DFT results

When cubic Sc2Ru6B in Fm-3m is calculated with GGA-PBEsol, the volume per atom is 13.9 Å^3/atom.
We ran r2SCAN+SOC on an Ag(Ir) center in cubic Y2IrRh in Fm-3m (1 in 8) and found that its electronic density of states near the Fermi level (within about 0.4 eV) is 0.418 states/eV per atom.
When the (100) triclinic BaI4 surface in P-1 (11.5 Å film) is calculated with r²SCAN, the ionization potential is 6.27 eV.
When the (100) surface of NaOsO3 in Pnma (5.4 Å film) is calculated with r²SCAN, the specific surface energy is 1.18 J/m^2.
We ran HSE on a thin (11-20)-oriented layer of Pt2ZnGe2 (about 9 Å thick (on the ordered crystal's own axes)) and found that its work function is 4.50 eV.
When monoclinic Ca2Hf3O8 in C2/m is calculated with OFR2 (remark: doubtful: it includes the strain energy of another functional's geometry), the ΔEf is -3.50 eV/atom.
We ran r2SCAN+rVV10 on the (110) surface of WNi2Cu in P4/mmm (3.8 Å film) and found that its work function is 4.74 eV.
We ran HSE on tetragonal Ag2In in I4_1/amd (remark: doubtful: it includes the strain energy of another functional's geometry) and found that its ΔEf is -0.05 eV/atom.
We ran TASK on a V(Sc)^× center in a sheet of ScInS3 (20-atom cell) and found that its total magnetization of the cell is 1 μ_B.
We ran r²SCAN on the (11-20) rhombohedral ordered Sn0.25Ge0.75S0.5Se0.5 surface in R3m (5.9 Å film) (remark: doubtful: it includes the strain energy of another functional's geometry) and found that its specific surface energy is 0.29 J/m^2.
When the (010) monoclinic ordered Ta0.5Nb0.5NiAl2 surface in Cm (9.4 Å film) is calculated with r2SCAN+rVV10, the specific surface energy is 2.16 J/m^2.
In experiments on undoped La3NbO7 (phase not stated), the band gap is 3.9 eV (powder). When a Ca(La) center (4-fold site) in orthorhombic La3NbO7 in Cmcm (8.33% Ca) is calculated with HSE, the computed widest gap in the density of states around EF is 3.740 eV, the computed gap between the highest occupied and lowest unoccupied levels is 0.498 eV, the total magnetization of the cell is 1 μ_B and the maximum local spin moment is 0.229 μ_B.
We ran r²SCAN on a neutral Br vacancy (4-fold site) in Li2FeBr4 in Cmmm (28-atom cell) (remark: doubtful: the run may have ended in a false, metastable or unconverged electronic or spin state) and found that its average outward displacement of the defect's nearest neighbors is 0.268 Å and its maximum host-atom displacement is 0.359 Å.
Measurements on undoped InS (orthorhombic, Pnnm) find a band gap of 2.07 eV (4.2 K). When Mg substituting for In in orthorhombic InS in Pnnm (1 in 16) is calculated with r²SCAN (remark: doubtful: it relaxed to a cell whose proportions differ from the given one's by over 8%), the computed widest gap in the density of states around EF is 1.591 eV and the computed gap between the highest occupied and lowest unoccupied levels is 0.000 eV.
In experiments on TeO2 (P41212), the optical gap is 3.69 eV (from a Tauc plot for an indirect gap, at room temperature, by diffuse reflectance, on a powder). When alpha-TeO2 is calculated with r²SCAN, the computed bandgap energy is 3.43 eV.
We ran MACE-MPA-0 (machine-learned potential) on monoclinic Sr6Te3S2Se in C2 and found that its ΔEf is -1.91 eV/atom.